Computed values

In2GaAlSbAs3 [No. 8] by PET-OMat-S (machine-learned potential) -> V/N 28.2 Å^3/atom
Hf2ZrGeO8 [No. 25] by SevenNet-0 (machine-learned potential) -> V/N 11.2 Å^3/atom
TaMoSSe3 [P3m1], +2% biaxial strain in the (0001) plane by PBE+D3(BJ) -> V/N 20.5 Å^3/atom
Mg4ZnCdO6 [No. 6] by r2SCAN -> V/N 10.0 Å^3/atom
Hf4CN3 [No. 65], -1.5% uniaxial strain along [100] by PBEsol -> V/N 11.5 Å^3/atom
Ba2PbSnO6 [No. 123] by r2SCAN -> V/N 15.0 Å^3/atom
TiNb7N8 [No. 10] by PET-OMat-S (machine-learned potential) -> V/N 10.9 Å^3/atom
CoNiPAs [No. 25] by MACE-MPA-0 (machine-learned potential) -> V/N 13.2 Å^3/atom
ordered Sn1.5Ge0.5C [No. 156], at 6 GPa by PBEsol -> V/N 18.2 Å^3/atom
tsumoite (bismuth monotelluride) by PBE+D3(BJ) -> V/N 33.7 Å^3/atom; vs experimental value: volume = 33.89 Å³/atom (diffraction)
WTi3O8 [No. 12] by PBEsol (remark: doubtful) -> V/N 10.6 Å^3/atom
tetratin triphosphide [No. 166], +1.5% uniaxial strain along [11-20] by rev-vdW-DF2 -> V/N 25.1 Å^3/atom
ordered HgSe0.2Te0.8 [No. 8], +1% biaxial strain in the (001) plane by PBEsol -> V/N 33.7 Å^3/atom
KCdBi [No. 129] by SevenNet-0 (machine-learned potential) -> V/N 36.0 Å^3/atom
L10 IrV [No. 123] by PBEsol -> V/N 13.5 Å^3/atom; vs experimental value: volume = 14.00 Å³/atom (diffraction)
WNb3S7Se [No. 156], +1% biaxial strain in the (0001) plane by GFN1-xTB (tight binding) -> V/N 16.9 Å^3/atom
cubic double perovskite BYNO, +1.5% biaxial strain in the (110) plane by PBE -> V/N 15.7 Å^3/atom; vs experimental value: unstrained Ba2YNbO6 (Fm-3m): volume = 14.99 Å³/atom (diffraction)
PbGeSi14 [No. 115] by PBEsol -> V/N 21.1 Å^3/atom
ScVSiGe [Pmc21], -0.8% biaxial strain in the (100) plane by PBEsol -> V/N 15.5 Å^3/atom
TiIn [No. 123] by PET-OMat-S (machine-learned potential) -> V/N 19.2 Å^3/atom
CdHgSe2 [P-4m2], -1.5% biaxial strain in the (001) plane by LDA -> V/N 28.1 Å^3/atom
NiCo2Si6 [No. 164] by PBEsol -> V/N 12.6 Å^3/atom
ordered Sn0.5Si0.5O2 [No. 5], +1.2% biaxial strain in the (010) plane by MACE-MPA-0+D3(BJ) (machine-learned potential) -> V/N 18.2 Å^3/atom
Ru2Al3 [No. 139] by LDA -> V/N 13.2 Å^3/atom
hydrogen chloride [No. 107], at 3 GPa by r2SCAN+D3(BJ) (remark: doubtful) -> V/N 15.3 Å^3/atom; vs experimental value: HCl (Cmc21) at ambient pressure: volume = 19.77 Å³/atom (diffraction)
zinc tin arsenide [No. 115] by SevenNet-l3i5 (machine-learned potential) -> V/N 26.4 Å^3/atom; vs experimental value: ZnSnAs2 (I-42d): volume = 25.04 Å³/atom (diffraction)
Mg3ZnO4 [C2/m] by PBE -> V/N 9.7 Å^3/atom
Ni2PCl [No. 156] by MACE-MPA-0 (machine-learned potential) (remark: doubtful: it relaxed to a cell whose proportions differ from the given one's by over 8%) -> V/N 16.9 Å^3/atom
Ti2NbVO8 [Pmmm], -1% biaxial strain in the (100) plane by SevenNet-0 (machine-learned potential) -> V/N 11.0 Å^3/atom
AlB5N3As3 [No. 5] by PBE+D3(BJ) -> V/N 15.8 Å^3/atom
As3Sb [No. 6] by PBE+D3(BJ) -> V/N 23.3 Å^3/atom
ordered Ge0.625Si0.375 [No. 25] by GFN1-xTB (tight binding) -> V/N 23.4 Å^3/atom